Computed values

Crystal  Symmetry  Case  measured  Theory  Remark  Result
FeNi2Cu  P4/mmm  -  -  DFT-PBEsol  -  stiffness matrix element C12 88.10 GPa; stiffness matrix element C13 169.2 GPa; stiffness matrix element C33 275.9 GPa; stiffness matrix element C44 132.3 GPa; maximum local spin moment 2.497 μ_B; Hill-averaged Poisson ratio 0.309
rhombohedral Hf₂CrN  R3̄m  -  -  DFT-PBEsol  -  stiffness matrix element C12 94.23 GPa; stiffness matrix element C13 76.33 GPa; stiffness matrix element C33 284.9 GPa; stiffness matrix element C44 57.58 GPa; maximum local spin moment 1.459 μ_B; Hill-averaged Poisson ratio 0.283
tetragonal Rh₃Si  P4/mmm  -  -  DFT-PBEsol  -  stiffness matrix element C12 150.3 GPa; stiffness matrix element C13 203.5 GPa; stiffness matrix element C33 367.9 GPa; stiffness matrix element C44 128.0 GPa; maximum local spin moment 0.506 μ_B; orientationally averaged unscreened plasma frequency 5.404 eV
trigonal manganese ditelluride  P3̄m1  -  MnTe2 (cubic, Pa-3): ordered moment = 5 μB (for Mn, 4.2 K)  rVV10  -  stiffness matrix element C12 20.53 GPa; stiffness matrix element C13 26.39 GPa; stiffness matrix element C33 42.83 GPa; stiffness matrix element C44 12.18 GPa; maximum local spin moment 3.317 μ_B; Hill-averaged Poisson ratio 0.319
tetragonal Pd₂Ni  I4/mmm  -  -  DFT-PBEsol  -  stiffness matrix element C12 127.3 GPa; stiffness matrix element C13 182.5 GPa; stiffness matrix element C33 254.2 GPa; stiffness matrix element C44 113.7 GPa; maximum local spin moment 0.870 μ_B; Hill-averaged Poisson ratio 0.336
MnCo3  R-3m  -  Co0.75Mn0.25 (alloy, Fm-3m): ordered moment = 0.6 μB (for Co, average moment)  DFT-PBEsol  doubtful  stiffness matrix element C12 148.5 GPa; stiffness matrix element C13 76.48 GPa; stiffness matrix element C33 472.6 GPa; stiffness matrix element C44 121.6 GPa; maximum local spin moment 1.482 μ_B; Hill-averaged Poisson ratio 0.247
tetragonal iron palladium  I4₁/amd  -  FePd (P4/mmm): ordered moment = 2.9 μB (for Fe, neutron diffraction)  DFT-PBEsol  -  stiffness matrix element C12 190.1 GPa; stiffness matrix element C13 156.1 GPa; stiffness matrix element C33 256.6 GPa; stiffness matrix element C44 93.84 GPa; maximum local spin moment 2.949 μ_B; Hill-averaged Poisson ratio 0.346
tetragonal MnCoGa  I4mm  -  -  DFT-r2SCAN  -  stiffness matrix element C12 135.0 GPa; stiffness matrix element C13 128.3 GPa; stiffness matrix element C33 199.2 GPa; stiffness matrix element C44 107.2 GPa; maximum local spin moment 3.623 μ_B; Hill-averaged Poisson ratio 0.299
tetragonal CoMn₂Ni  P4/mmm  -  -  DFT-PBEsol  not the ground state  stiffness matrix element C12 450.8 GPa; stiffness matrix element C13 300.8 GPa; stiffness matrix element C33 431.1 GPa; stiffness matrix element C44 208.0 GPa; maximum local spin moment 0.942 μ_B; Hill-averaged Poisson ratio 0.331
rhombohedral CoCu₃  R3̄m  -  -  DFT-PBEsol  -  stiffness matrix element C12 137.1 GPa; stiffness matrix element C13 106.9 GPa; stiffness matrix element C33 314.7 GPa; stiffness matrix element C44 59.24 GPa; maximum local spin moment 1.576 μ_B; Hill-averaged Poisson ratio 0.328
Mn2FeIn  F-43m  -  -  DFT-PBEsol  not the ground state  stiffness matrix element C12 158.8 GPa; stiffness matrix element C44 65.40 GPa; maximum local spin moment 2.964 μ_B; Hill-averaged Poisson ratio 0.437
MoFeCoPb  F-43m  -  -  DFT-PBEsol  -  stiffness matrix element C12 181.3 GPa; stiffness matrix element C44 70.83 GPa; maximum local spin moment 1.395 μ_B; Hill-averaged Poisson ratio 0.389; longitudinal wave velocity of the polycrystalline aggregate 4.660 km/s; polycrystalline transverse sound velocity 1.987 km/s
cubic CrMn₂Ga  Fm3̄m  -  -  SOGGA  doubtful  stiffness matrix element C12 181.9 GPa; stiffness matrix element C44 130.4 GPa; maximum local spin moment 0.951 μ_B; Hill-averaged Poisson ratio 0.307; longitudinal wave velocity of the polycrystalline aggregate 6.515 km/s; polycrystalline transverse sound velocity 3.436 km/s
CuFeSe2  P-4m2  -  -  rVV10  not the ground state  stiffness matrix element C12 15.41 GPa; stiffness matrix element C13 14.45 GPa; stiffness matrix element C33 35.49 GPa; stiffness matrix element C44 9.85 GPa; maximum local spin moment 2.882 μ_B; Hill-averaged Poisson ratio 0.259
Nb2MoCo  P4/mmm  -  -  DFT-PBEsol  -  stiffness matrix element C12 155.0 GPa; stiffness matrix element C13 117.8 GPa; stiffness matrix element C33 346.7 GPa; stiffness matrix element C44 49.83 GPa; maximum local spin moment 0.600 μ_B; Hill-averaged Poisson ratio 0.350
FePt2Cd  P4/mmm  -  -  DFT-PBEsol  -  stiffness matrix element C12 103.0 GPa; stiffness matrix element C13 161.4 GPa; stiffness matrix element C33 264.0 GPa; stiffness matrix element C44 83.47 GPa; maximum local spin moment 3.028 μ_B; Hill-averaged Poisson ratio 0.332
cubic CrAu₃  Pm3̄m  -  -  vdW-DF2  -  stiffness matrix element C12 79.49 GPa; stiffness matrix element C44 28.75 GPa; maximum local spin moment 4.272 μ_B; Hill-averaged Poisson ratio 0.384; longitudinal wave velocity of the polycrystalline aggregate 2.995 km/s; polycrystalline transverse sound velocity 1.299 km/s
cubic Fe₂NiPb  F4̄3m  -  -  DFT-PBEsol  -  stiffness matrix element C12 146.4 GPa; stiffness matrix element C44 74.39 GPa; maximum local spin moment 2.793 μ_B; Hill-averaged Poisson ratio 0.393
tetragonal TiAg₂Au  I4/mmm  -  -  DFT-r2SCAN  doubtful: it relaxed to a cell whose proportions differ from the given one's by over 8%  stiffness matrix element C12 123.0 GPa; stiffness matrix element C13 95.98 GPa; stiffness matrix element C33 117.4 GPa; stiffness matrix element C44 47.56 GPa; maximum local spin moment 1.126 μ_B; Hill-averaged Poisson ratio 0.354
tetragonal CoNiHg₂  P4/mmm  -  -  DFT-PBEsol  not the ground state; doubtful: it relaxed to a cell whose proportions differ from the given one's by over 8%  stiffness matrix element C12 141.0 GPa; stiffness matrix element C13 136.6 GPa; stiffness matrix element C33 148.4 GPa; stiffness matrix element C44 85.45 GPa; maximum local spin moment 1.088 μ_B; Hill-averaged Poisson ratio 0.384
Gd2Ni2GeSi  P-6m2  -  -  DFT-PBEsol  -  stiffness matrix element C12 101.6 GPa; stiffness matrix element C13 94.16 GPa; stiffness matrix element C33 74.07 GPa; stiffness matrix element C44 51.65 GPa; Hill-averaged Poisson ratio 0.358; longitudinal wave velocity of the polycrystalline aggregate 3.849 km/s
tetragonal magnesium boron nitride  P4/mmm  P = 10 GPa  -  DFT-PBEsol  doubtful: two programs disagree under PBEsol  stiffness matrix element C12 58.23 GPa